| crystal | symmetry | system | theory | remark | result | measured |
|---|---|---|---|---|---|---|
| orthorhombic ordered In₀.₇₅Ga₀.₂₅P | Amm2, No. 38 | C2-ordered | PBEsol | - | E_f -0.2 eV per atom | - |
| 2H-silicon carbide | P6₃mc, No. 186 | ε_[112̄0] = -1%, uniaxial | PBEsol | - | wavenumber of the lowest-lying optical phonon at the Brillouin zone centre (negative if imaginary) 252.2 1/cm | - |
| MnFe5Sn2Ge2 | Cm | - | PBE | - | shortest center-to-vertex distance in the Sn coordination polyhedron 2.592 Å; largest Sn–ligand distance in the first coordination shell 2.993 Å | - |
| tetragonal lead titanate | - | +2% (110) biaxial strain, out-of-plane dimension fixed | HSE06 | - | calculated minimum vertical band gap 3.943 eV | - |
| monoclinic Al₃Sc₂B₃N₈ | Pm, No. 6 | pressurized to 4 GPa | r2SCAN | - | largest Sc–ligand distance in the first coordination shell 2.271 Å; relative volume variation -1.838 % | - |
| tetragonal CrCoCuGa intermetallic | P4mm, No. 99 | pressurized to 12 GPa | PBE | - | density of electronic states g(E) within roughly 0.4 eV on either side of the Fermi level 0.784 states/eV per atom; largest local magnetic moment (spin contribution) 2.737 μ_B | - |
| trigonal Rb₅Hg₃ intermetallic | P3m1, No. 156 | - | PBE | doubtful | unit-cell parameter c 22.77 Å | - |
| trigonal Al₃B₅N₈ | P3m1, No. 156 | - | r2SCAN+D3(BJ) | - | a 2.624 Å; unit-cell parameter c 27.13 Å; mass per unit volume 2.535 g/cm3; mean nearest-neighbour (NN) spacing 1.623 Å | - |
| Mg3Zn5O8 | Pm | +1% biaxial strain in the (001) plane | PBE | - | strain energy per atom 1.069 meV/atom; mean biaxial stress (tension positive) 1.430 GPa | - |
| cubic YPtBi (yttrium platinum bismuthide) | F4̄3m, No. 216 | ε_[111] = -2%, uniaxial | PET-MAD-S 1.6+D3(BJ) (machine-learned potential) | - | volume 24 Å³ per atom | - |
| rhombohedral CrGeTe₃ (chromium germanium telluride) | R3̄, No. 148 | at the lattice parameters of CrSiTe₃ | r2SCANh | - | calculated band-gap energy 0.8 eV | unstrained CrGeTe3 (R-3): band gap = 0.6 eV (indirect, approximate) |
| tetragonal lithium copper sulfide Li₂CuS₂ | I4̄, No. 82 | - | PET-OMAD-S (machine-learned potential) | - | E_f -0.8 eV per atom | - |
| hexagonal ScNi₅ intermetallic | P6/mmm, No. 191 | - | PBE | - | density of electronic states g(E) within roughly 0.2 eV on either side of the Fermi level 0.996 states/eV per atom; spin polarization near the Fermi level -30.30 %; largest local magnetic moment (spin contribution) 0.367 μ_B | - |
| orthorhombic ordered LiTa₀.₅Nb₀.₅O₃ | Pmm2, No. 25 | - | PBEsol | - | Debye characteristic temperature from elastic data 530.3 K | - |
| tetragonal HfTiAg intermetallic | I4mm, No. 107 | +0.5% biaxial strain parallel to (100) | PET-MAD-S 1.6 (machine-learned potential) | - | volume 19 Å³ per atom | - |
| cesium silver bismuth bromide double perovskite | - | - | PBEsol | - | volume 35 Å³ per atom | - |
| orthorhombic vanadium niobium carbide VNbC₂ | Imma, No. 74 | - | r2SCAN | - | density of electronic states g(E) within roughly 0.4 eV on either side of the Fermi level 0.462 states/eV per atom; energy relative to the R3̄m ordering 17.64 meV/atom | - |
| HfZrN2 | P4/nmm | -3.6% biaxial strain in the (110) plane | PET-MAD-S 1.6 (machine-learned potential) | - | volume 11 Å³ per atom | - |
| orthorhombic titanium tungsten oxide TiWO₅ | Pmn2₁, No. 31 | +1% biaxial strain parallel to (001) | MACE-MPA-0 (machine-learned potential) | - | volume 14 Å³ per atom | - |
| CsCl-type PdMg | - | ε_[001] = +1%, uniaxial | PBEsol | without LO-TO splitting | top zone-centre optical mode 252 1/cm | - |
| rhombohedral ordered Ge₀.₁Si₀.₉ | R3m, No. 160 | - | GFN1-xTB (tight binding) | - | volume 22 Å³ per atom | - |
| Ti6VSiC4 | P-6m2 | - | SCAN | - | density of electronic states g(E) within roughly 0.4 eV on either side of the Fermi level 0.430 states/eV per atom; spin polarization near the Fermi level 17.32 %; largest local magnetic moment (spin contribution) 1.430 μ_B | - |
| hexagonal strontium chromium molybdenum oxide Sr₃Cr₂MoO₉ | P6₃/mmc, No. 194 | - | r2SCAN | - | largest local magnetic moment (spin contribution) 2.690 μ_B | - |
| cubic ErZnPb intermetallic | F4̄3m, No. 216 | - | SevenNet-l3i5 (machine-learned potential) | not the ground state; without LO-TO splitting | top zone-centre optical mode 154 1/cm | - |
| Ag3Au5 | I4/mmm | +2% biaxial strain in the (110) plane | EAM (force field) | - | strain energy per atom 3.214 meV/atom; mean biaxial stress (tension positive) 1.422 GPa | - |
| Ga2InB3N6 | P3m1 | - | TPSS | - | calculated band-gap energy 0.4 eV | - |
| monoclinic niobium vanadium oxide NbVO₅ | Cm, No. 8 | +3% biaxial strain parallel to (001) | HSE06 | - | calculated band-gap energy 3.1 eV | - |
| monoclinic Ti₂RuCu intermetallic | P2₁/m, No. 11 | - | LDA | - | E_f -0.2 eV per atom | - |
| Cu2Al2Se3Te | C2 | +1.6% uniaxial strain along [100], other dimensions held | LDA | - | calculated minimum vertical band gap 0.590 eV | - |
| hexagonal Ca₅As₃H | P6₃/mcm, No. 193 | - | PBEsol | - | mass per unit volume 3.551 g/cm3; mean nearest-neighbour (NN) spacing 2.812 Å; a 8.391 Å; unit-cell parameter c 6.537 Å; average Ca-site bond length (first coordination sphere) 3.148 Å | - |
| zinc-blende CdTe | F-43m | +1% uniaxial strain along [001], other dimensions held | LDA | - | calculated band-gap energy 0.4 eV | unstrained CdTe (F-43m): band gap = 1.44 eV |
| BiSe | Fm-3m | at 1 GPa | PBE | - | volume 29 Å³ per atom | BiSe (Fm-3m) at ambient pressure: volume = 26.87 Å³/atom (diffraction) |